MgAl2O4 spinel, +0.75% axial strain in the [111] direction; HSE06; volume 9.5 Å³ per atom [expt.: unstrained MgAl2O4 (Fd-3m): volume = 9.45 Å³/atom (diffraction)]
Cs2SnCl4I2 (space group I4/mmm); PET-MAD-S 1.6+D3(BJ) (machine-learned potential); volume 34.9 Å³ per atom
Zr3As4 (space group I-43d), -1.6% axial strain in the [001] direction; SevenNet-0 (machine-learned potential); volume 19.6 Å³ per atom
Cu8Al (space group I4/mmm); GFN1-xTB (tight binding); volume 14.5 Å³ per atom
La2Ru4GeSb3 (space group P-4m2); SevenNet-0 (machine-learned potential); volume 21.3 Å³ per atom
Hf4BP3 (space group Pm-3m); r²SCAN; volume 16.9 Å³ per atom
Cd2SnGeAs4 (space group Ama2); MACE-MPA-0 (machine-learned potential); volume 28.5 Å³ per atom
Nb3VO10 (space group P1), +0.8% (001) biaxial strain; PET-OMAD-S (machine-learned potential); volume 11.7 Å³ per atom
K2TeI6 (space group R-3); HSE06+D3; volume 43.4 Å³ per atom
CdY2Cu2 (space group P4/mbm); r2SCAN+D3(BJ); volume 20.6 Å³ per atom
La6GeTe3S2 (space group C2/m), -1.2% axial strain in the [010] direction; HSE06; volume 30.2 Å³ per atom
Zn4InPbSi2As8 (space group Amm2), +1% axial strain in the [010] direction; PBEsol; volume 23.4 Å³ per atom
AgTeS2 (space group Pmn21), at 3 GPa; r2SCAN+D3(BJ)-ATM; volume 22.3 Å³ per atom
La3YSc2O6 (space group C2/m); PBEsol; volume 19.4 Å³ per atom
AuCN (space group R3m); rVV10; volume 18.6 Å³ per atom
Pt3Ni4Cu (space group I4/mmm), at 5 GPa; PET-OMat-S (machine-learned potential); volume 12.6 Å³ per atom
CdSnO2 (space group Pmm2), at 16 GPa; rVV10; volume 13.6 Å³ per atom
BaCaSnBiO6 (space group F-43m), at 9 GPa; MACE-MPA-0 (machine-learned potential); volume 14.5 Å³ per atom
Hf3Zr2N4 (space group C2/m); r²SCAN; volume 13.0 Å³ per atom
SrF2 (space group P4/nmm); HSE06; volume 15.3 Å³ per atom [expt.: SrF2 (Fm-3m): volume = 16.26 Å³/atom (diffraction)]
C4H6N2Se3 (space group P21/c); HSE06+D3; volume 13.9 Å³ per atom
cubic perovskite TlNiF3; r²SCAN; volume 13.6 Å³ per atom
Pb3CdSe4 (space group I4/mmm), I4/mmm-ordered; GFN1-xTB (tight binding); volume 25.8 Å³ per atom
Hf2Ga3 (space group P-1); r²SCAN; volume 17.9 Å³ per atom [expt.: Hf2Ga3 (Fdd2): volume = 17.53 Å³/atom (diffraction)]